Computed values

BaZnAl3 (I-4m2), (100) surface, 6.7 Å film by PBEsol => density of states within about 0.2 eV of the Fermi level 0.679 states/eV per atom
D03 Fe3Ge by r²SCAN => density of states within about 0.4 eV of the Fermi level 0.787 states/eV per atom, spin polarisation near the Fermi level -50.92 %, largest spin moment on one atom 2.707 μB; vs measured: Fe3Ge (Pm-3m): ordered moment 2.2 μB (for Fe, by magnetisation measurements)
TiNi5Cu2(1 0 0) (I4/mmm), 3.6 Å film by PBEsol => work function 4.82 eV
Cd2Hg2ZnSe5(1 0 0) (I-4m2), 4.2 Å film by HISS => electron affinity 3.67 eV
CaSc2In9 (P4/mmm), neutral H interstitial, 24-atom cell, from the pure elements by PBEsol => formation energy 0.40 eV
CdHg4SSe4(1 0 0) (I-4m2), 4.3 Å film by PBEsol => surface energy 0.19 J/m2
Ba2CaRuO6 (I4/m), neutral O vacancy (site 1 of 2), 30-atom cell by PBEsol (remark: not the ground state) => density of states within about 0.4 eV of the Fermi level 0.319 states/eV per atom, spin polarisation near the Fermi level 76.87 %, net spin moment of the cell 7.988 μB, largest spin moment on one atom 1.417 μB
Ag5ZnIn (P4/mmm), Si substituting for In, 1 in 4 by BEEF-vdW => density of states within about 0.4 eV of the Fermi level 0.334 states/eV per atom
Si2C(1 1 0) (I41/amd), 8.0 Å film by HSE03 => density of states within about 0.2 eV of the Fermi level 0.121 states/eV per atom
Ag4Te11SI4 (P1), close pair by SOGGA (remark: doubtful: it includes the strain energy of another functional's geometry) => interaction energy of the pair (negative for attraction) -0.105 eV
KPbF2Br (Cmcm), (100) surface, 8.9 Å film by HSE06 => calculated band gap 5.00 eV
HgSe(1 0 0) (Pmn21), 9.8 Å film by PBEsol => surface energy 0.01 J/m2
MnRuCoSn (F-43m) by r²SCAN => lowest optical phonon at the zone centre (negative if imaginary) 184.9 cm⁻¹
B2 TiRu (Pm-3m), Cu substituting for Ti, 25% Cu by r2SCAN-L => density of states within about 0.4 eV of the Fermi level 0.699 states/eV per atom
Cu3GaAl2Se6 (C2) by r²SCAN => formation energy -0.69 eV/atom
RhCu5(1 1 0) (P4/mmm), 3.7 Å film by HSE06 => density of states within about 0.2 eV of the Fermi level 0.488 states/eV per atom
Be12W (I4/mmm), neutral Be vacancy (10-fold site), 52-atom cell, Be-rich by HSE06 (remark: doubtful: it includes the strain energy of another functional's geometry) => formation energy 1.60 eV
YNi6Ge6 (P6/mmm) by r²SCAN => density of states within about 0.4 eV of the Fermi level 0.501 states/eV per atom
In3Ga3AsSb5 (P3m1), neutral In vacancy (site 3 of 3), 36-atom cell, from the pure elements by LDA (remark: doubtful: it includes the strain energy of another functional's geometry) => formation energy 1.94 eV
Ba2LiAgHfS5 (P-1) by PBEsol => hole mass (harmonic mean over directions) 0.688 m_e
Co3GaAl3 (R-3m) by r²SCAN => density of states within about 0.4 eV of the Fermi level 0.402 states/eV per atom, spin polarisation near the Fermi level 25.18 %, largest spin moment on one atom 0.412 μB
YSO (Cmce), neutral Cu interstitial defect, 36-atom cell by LDA (remark: doubtful) => net spin moment of the cell 0.333 μB, largest spin moment on one atom 0.126 μB
Bi2Se2Te(1 0 0) (Immm), 10.6 Å film by LDA => ionization energy 5.20 eV
Y3LuZn4P4O4 (Pm) by HSE06 (remark: doubtful: it includes the strain energy of another functional's geometry) => energy of mixing from LuZnPO and YZnPO in the R-3m structure 0.229 meV/atom